crystal & symmetry & system & theory & remark & result & experimental value \\
\hline
GaAlAsP & Pm & - & GLLB-SC & - & hole eff. mass (directional harmonic avg.) 0.260 m_0 & - \\
HgSn2ZnSe4 & P4/nmm & - & rVV10 & doubtful & density of electronic states g(E) within roughly 0.4 eV on either side of the Fermi level 0.330 states/eV per atom & - \\
trigonal ordered Si$_{0.5}$Sn$_{0.5}$ & P$\bar{3}$m1 & - & DFT (PBEsol) & doubtful & density of electronic states g(E) within roughly 0.2 eV on either side of the Fermi level 0.281 states/eV per atom & - \\
trigonal Ti$_2$V$_4$O$_9$ & P$\bar{3}$c1 & - & PBE+U & - & net magnetization 0.00 Bohr magnetons per atom & - \\
triclinic RbTlMnO$_4$ & P1 & - & PBE+U & - & V/N 21.4 Å3/atom & - \\
monoclinic Ge$_4$S$_2$SeTe & Pm & - & LDA (VWN) & - & hole eff. mass (directional harmonic avg.) 0.298 m_0 & - \\
antifluorite K$_2$O & - & - & DFT (PBEsol) & without LO-TO splitting & top zone-centre optical mode 206 cm⁻¹ & - \\
rhombohedral In$_4$AlAs$_2$Sb$_3$ & R3m & - & PET-OMAD-S (machine-learned potential) & - & V/N 30.9 Å3/atom & - \\
trigonal RbAu$_3$Se$_2$ & P$\bar{3}$m1 & +2.4% biaxial strain in the (0001) plane & GW (G₀W₀@PBE) & - & calculated E$_g$ 1.86 eV & - \\
Cd2SSe & P3m1 & - & DFT (PBE) & doubtful & total (electronic + ionic) dielectric constant 11.1 & - \\
Ir4SiGe3 & R3 & - & vdW-DF-cx & doubtful: it includes the strain energy of another functional's geometry & ΔE$_f$ -0.24 eV/atom & - \\
Ruddlesden–Popper KLaTiO$_4$ & - & +1% biaxial strain in the (001) plane & CHGNet 0.3.0 (machine-learned potential) & - & V/N 14.7 Å3/atom & unstrained KLaTiO4 (P4/nmm): volume = 14.20 Å³/atom (298 K, diffraction) \\
tetragonal Si$_2$CGe & P$\bar{4}$m2 & - & DFT (r2SCAN) & - & V/N 15.1 Å3/atom & - \\
trigonal In$_2$GaAlN$_4$ & P3m1 & -1% biaxial strain in the (0001) plane & DFT (LDA) & - & effective mass of electrons 0.10 m_0 & - \\
orthorhombic ordered AlP$_{0.25}$As$_{0.75}$ & Fmm2 & - & DFT (PBE) & - & a-axis length 8.031 angstrom; b-axis length 8.036 angstrom; unit-cell edge length c 11.35 angstrom; theoretical density 3.299 g/cm³; average nearest-neighbour interatomic distance 2.431 angstrom & - \\
InBPSb & R3m & - & DFT (r2SCAN) & without LO-TO splitting & top zone-centre optical mode 681 cm⁻¹ & - \\
Y2ScInN4 & P2/m & - & DFT (PBEsol) & - & calculated E$_g$ 0.71 eV & - \\
monoclinic LaLu$_5$Al$_2$O$_{12}$ & Cm & - & DFT (PBEsol) & doubtful & hole eff. mass (directional harmonic avg.) 2.085 m_0 & - \\
cubic perovskite SrWO$_3$ & - & on the lattice of BaWO3 & DFT (r2SCAN) & without LO-TO splitting & top zone-centre optical mode 589 cm⁻¹ & - \\
quartz-type BeF$_2$ & P3$_1$21 & +1.5% shear strain between [11-20] and [0001] & DFT (PBE) & without LO-TO splitting & top zone-centre optical mode 849 cm⁻¹ & - \\
tetragonal CuO & P4$_2$/mnm & - & DFT (PBEsol) & - & density of electronic states g(E) within roughly 0.2 eV on either side of the Fermi level 1.006 states/eV per atom & - \\
trigonal CdZn$_2$Te$_3$ & P3m1 & +2% uniaxial strain along [1-100], other dimensions held & DFT (PBE) & - & lowest zone-centre optic mode frequency (negative when imaginary) 31.68 cm⁻¹ & - \\
Hf3Zr3SiC2N3 & Cm & - & PET-OMat-S (machine-learned potential) & - & V/N 13.4 Å3/atom & - \\
GeSiO4 & P21 & - & DFT (r2SCAN) & doubtful & hole eff. mass (directional harmonic avg.) 3.563 m_0 & - \\